First-principles data

When Hf2NbS3Te3 (P3m1) is calculated with rVV10, the calculated energy band gap is 0.0 eV. When Nb2MoRu4Rh (P4/mmm) is calculated with DFT (LDA), the calculated energy band gap is 0.0 eV. When TiVGe (P4/nmm) (+3.6% shear strain between [001] and [110]) is calculated with r2SCAN+SOC, the calculated energy band gap is 0.0 eV. Measurements on unstrained MgTe (F-43m) find a band gap of 3.6 eV. We ran hybrid DFT (HSE06) on B3 MgTe (uniaxially strained by +2.4% along [001], zero transverse strain) and found that its calculated energy band gap is 3.1 eV. As measured, Si0.5Ge0.5 (alloy, amorphous) has an optical gap of 1.43 eV (film, hydrogenated a-Si,Ge:H, about 50 at.% Ge, magnetron sputtered, Tauc plot). We ran hybrid DFT (HSE06) on SiGe (P-3m1) (-1.5% biaxial strain in the (0001) plane) and found that its calculated energy band gap is 0.7 eV. When Rb2Ra2SO2 (C2/m) is calculated with hybrid DFT (HSE06), the calculated energy band gap is 1.9 eV. When Ga4BiSb3 (P-43m) is calculated with DFT (LDA), the calculated energy band gap is 0.0 eV. When Sc2CuSi2 (P4/mbm) (on the lattice of Sc2AgSi2) is calculated with DFT (r2SCAN), the calculated energy band gap is 0.0 eV. When PtNi2Si4 (R-3m) is calculated with HSEsol, the calculated energy band gap is 0.0 eV. We ran HISS on Ta3NbAsP3 (Cm) and found that its calculated energy band gap is 0.0 eV. When Cs5CuO2Te (P4/mmm) (at 0.5 GPa) is calculated with hybrid DFT (HSE06), the calculated energy band gap is 1.9 eV. When CaMgAsO4F (C2/c) (under an applied pressure of 12 GPa) is calculated with RS-DDH, the calculated energy band gap is 8.5 eV.